First-principles data

MnFeCo2Ni4 (Pmm2) by PET-OMat-S (machine-learned potential) → energy of formation -0.05 eV per atom
Zr2SSe2Te (Cm, #8) by r²SCAN+rVV10 (remark: doubtful: it includes the strain energy of another functional's geometry) → energy of formation -1.49 eV per atom
Sn4S3Se4Te (P3m1) by r2SCAN meta-GGA (remark: doubtful: it includes the strain energy of another functional's geometry) → energy of formation -0.11 eV per atom
Al10MoW (P312, #149) by DFT (PBEsol) → energy of formation -0.20 eV per atom
alpha-quartz SiO2 (P3221) by PBE+D3 → energy of formation -2.78 eV per atom [observed: formation enthalpy -910.9 kJ/mol (298 K, Kubaschewski thermochemical tables)]
Lu2FeAl3 (R-3m) by DFT-LDA (remark: doubtful: it includes the strain energy of another functional's geometry) → energy of formation -0.40 eV per atom
Li3SnC2 (Imm2) by DFT (PBE) → energy of formation 0.44 eV per atom
AlTaO4 (aluminum tantalate) (P1, #1) by DFT (PBE) → energy of formation -2.83 eV per atom
NiPtFe2 (Cmmm, #65) by DFT (PBEsol) → energy of formation -0.11 eV per atom
AlGaIn4As6 (Cm, #8) by PET-MAD-S 1.6 (machine-learned potential) → energy of formation -0.41 eV per atom
In2GaSb3 (I-4m2) by DFT-LDA → energy of formation -0.11 eV per atom
HgP4 (P41212, #92) by DFT (PBEsol) → energy of formation 0.04 eV per atom
NbMoSr2O6 (P4/mmm, #123) by DFT (PBE) (remark: doubtful: it includes the strain energy of another functional's geometry) → energy of formation -2.58 eV per atom
AlGa4AsPSb3 (P1, #1), P1 chemical order, 60% hetero-pairs by PET-MAD-S 1.6+D3(BJ) (machine-learned potential) → energy of formation -0.30 eV per atom
IrP4 (Immm, #71) by r²SCAN+rVV10 (remark: doubtful: it includes the strain energy of another functional's geometry) → energy of formation 0.15 eV per atom
PtSe (P42/m, #84) by vdW-DF-cx (remark: doubtful: it includes the strain energy of another functional's geometry) → energy of formation -0.24 eV per atom